[PBEsol] sillimanite (Al2SiO5), Ge_Si center, 1 in 4: theoretical widest gap near the Fermi level = 4.627 eV, theoretical gap between filled and empty levels = 4.627 eV; vs experiment: undoped Al2SiO5 (Pnma): band gap = 9.1 eV (single crystal, XPS valence edge plus core-level electron energy loss onset)
[PBE] m-HfO2, neutral V_O center (3-fold site), 24-atom cell: theoretical widest gap near the Fermi level = 2.704 eV, theoretical gap between filled and empty levels = 1.054 eV; vs experiment: undoped HfO2 (monoclinic, P21/c): band gap = 5.7 eV
[PBE+D3(BJ)] ordered Ga0.75Al0.25As in Pm, #6: theoretical widest gap near the Fermi level = 0.398 eV, theoretical gap between filled and empty levels = 0.398 eV; vs experiment: Ga0.75Al0.25As (alloy, F-43m): band gap = 1.81 eV (film, 300 K, direct, reflectivity)
[PBE0] ordered CdS0.25Se0.5Te0.25 in P3m1, #156: theoretical widest gap near the Fermi level = 1.498 eV, theoretical gap between filled and empty levels = 1.498 eV
[PBE0@PBE] F4 I1 K1 in Fmmm, #69, S_I center, 1 in 4: theoretical widest gap near the Fermi level = 4.003 eV, theoretical gap between filled and empty levels = 4.003 eV, net spin moment of the cell = 1 μB, largest spin moment on one atom = 0.403 μB
[HSE03] Cr1 O4 Re1 in P-43m, #215: theoretical widest gap near the Fermi level = 0.482 eV, theoretical gap between filled and empty levels = 0.482 eV, largest spin moment on one atom = 3.937 μB; vs experiment: Cr1 O4 Re1 (C2/m): ordered moment = 1.91 μB (for Cr, 2 K, neutron powder diffraction)
[HSEsol] ordered RuGe0.25Si0.75 in R3, #146, neutral V_Ru center (next to 1 Ge, 6 Ru and 6 Si), 32-atom cell: theoretical widest gap near the Fermi level = 0.526 eV, theoretical gap between filled and empty levels = 0.000 eV
[HSE06@PBE] ordered GeS0.5Se1.5 in C2, #5, As_Se center (site 1 of 2), 4.17% As: theoretical widest gap near the Fermi level = 1.427 eV, theoretical gap between filled and empty levels = 1.427 eV, net spin moment of the cell = 1 μB, largest spin moment on one atom = 0.285 μB
[PBE0@PBE] alpha-Al2O3: theoretical widest gap near the Fermi level = 8.843 eV, theoretical gap between filled and empty levels = 8.843 eV; vs experiment: band gap = 8.7 eV (hR10, ceramic, >99% purity)
[HSE06] ScGe2SbTe5 in P3m1: theoretical widest gap near the Fermi level = 0.670 eV, theoretical gap between filled and empty levels = 0.670 eV
[PBE] MgCd2ZnSe4 in I-4: theoretical widest gap near the Fermi level = 1.112 eV, theoretical gap between filled and empty levels = 1.112 eV
[HSE06@PBE] SeO2 in Pmc21: theoretical widest gap near the Fermi level = 4.995 eV, theoretical gap between filled and empty levels = 4.995 eV
[PBEsol] Co1 Ni1 Si3 V1 in R3m, #160: theoretical widest gap near the Fermi level = 0.392 eV, theoretical gap between filled and empty levels = 0.392 eV
[PBEsol] Cr1 Na1 Se2 in R-3m, #166, neutral V_Na center, 28-atom cell: theoretical widest gap near the Fermi level = 0.750 eV, theoretical gap between filled and empty levels = 0.000 eV
[r2SCAN] KTaO3 in Pm-3m, neutral Ta vacancy, 40-atom cell: theoretical widest gap near the Fermi level = 1.755 eV, theoretical gap between filled and empty levels = 0.000 eV; vs experiment: undoped KTaO3 (Pm-3m): band gap = 3.6 eV (powder, diffuse reflectance absorption spectroscopy)
[PBE] ordered Ge0.5Si2.5N4 in Pm, #6: theoretical widest gap near the Fermi level = 4.091 eV, theoretical gap between filled and empty levels = 4.091 eV
[LAK] Mn1 O1 in R-3m, #166, neutral V_Mn center, 28-atom cell: theoretical widest gap near the Fermi level = 1.739 eV, theoretical gap between filled and empty levels = 0.000 eV; vs experiment: undoped Mn1 O1 (Fm-3m): band gap = 3.7 eV
[PBE] ordered MgS0.5Se0.5 in P3m1, #156, Cl_Se center (site 1 of 2), 1 in 8: theoretical widest gap near the Fermi level = 2.441 eV, theoretical gap between filled and empty levels = 0.000 eV
[PBE] ordered Ga0.5Al0.5B2N3 in P3m1, #156, Ge_Al center, 1 in 4: theoretical widest gap near the Fermi level = 1.716 eV, theoretical gap between filled and empty levels = 0.531 eV
[r2SCAN] K2ZrO3 in Pnma, Ca substituting for K, 1 in 8: theoretical widest gap near the Fermi level = 3.544 eV, theoretical gap between filled and empty levels = 0.000 eV
[PBEsol] ordered KTa0.5Nb0.5O3 in P4/mmm, #123, neutral V_K center, 30-atom cell: theoretical widest gap near the Fermi level = 1.639 eV, theoretical gap between filled and empty levels = 0.000 eV; vs experiment: undoped KTa0.5Nb0.5O3 (alloy): band gap = 3.6 eV
[HSE06] InGaS2, neutral Ga vacancy in a sheet, 36-atom cell: theoretical widest gap near the Fermi level = 1.937 eV, theoretical gap between filled and empty levels = 0.201 eV, largest spin moment on one atom = 0.070 μB
[PBEsol] SiSn in R-3m: theoretical widest gap near the Fermi level = 0.284 eV, theoretical gap between filled and empty levels = 0.284 eV
[HSE06@PBE] Ge5 Si7 in R3, #146: theoretical widest gap near the Fermi level = 0.942 eV, theoretical gap between filled and empty levels = 0.942 eV
[HSE06@PBE] ordered Mg0.8Zn0.2O in C2/m, #12, neutral V_O center (next to 5 Mg and 1 Zn), 30-atom cell: theoretical widest gap near the Fermi level = 3.920 eV, theoretical gap between filled and empty levels = 3.920 eV
[PBEsol] LaGaO3 in Imma, neutral La vacancy, 30-atom cell: theoretical widest gap near the Fermi level = 3.440 eV, theoretical gap between filled and empty levels = 0.000 eV; vs experiment: undoped LaGaO3 (Pnma): band gap = 4.4 eV
[r2SCAN] beta-Li3AsO4, Cl_O center (site 3 of 3), 1 in 16: theoretical widest gap near the Fermi level = 2.666 eV, theoretical gap between filled and empty levels = 1.035 eV
[PBE+D3(BJ)] Al1 N1 in F-43m, #216, neutral H_i center, 54-atom cell: theoretical widest gap near the Fermi level = 3.305 eV, theoretical gap between filled and empty levels = 0.000 eV; vs experiment: undoped Al1 N1 (zincblende, F-43m): band gap = 5.34 eV
[HSE06] Bi1 Se1 Te1 Tl1 in R3m, #160, neutral Te_Se center, 28-atom cell: theoretical widest gap near the Fermi level = 0.580 eV, theoretical gap between filled and empty levels = 0.580 eV
[HSE06@PBE] α-Si3N4 in P31c, #159, C_N center (site 3 of 4), 1 in 16: theoretical widest gap near the Fermi level = 3.285 eV, theoretical gap between filled and empty levels = 2.014 eV, net spin moment of the cell = 1 μB, largest spin moment on one atom = 0.231 μB; vs experiment: undoped Si3N4 (P31c): optical gap = 5.6 eV (powder, diffuse reflectance edge)
[HSE06@PBE] ordered AlTa0.5Nb0.5N2O in P1, #1: theoretical widest gap near the Fermi level = 4.388 eV, theoretical gap between filled and empty levels = 4.388 eV
[r2SCAN+D3(BJ)] Cu3In2AlO6 in C2/m, neutral O vacancy (next to 2 Al, 1 Cu and 1 In), 36-atom cell: theoretical widest gap near the Fermi level = 1.490 eV, theoretical gap between filled and empty levels = 1.490 eV